First-principles data

Experiment gives SnS (Pnma) a smallest direct gap of 1.5 eV (orthorhombic alpha). We ran rev-vdW-DF2 on alpha-SnS (Pnma, orthorhombic) and found that its computed smallest direct band-gap energy Eg,dir is 0.94 eV.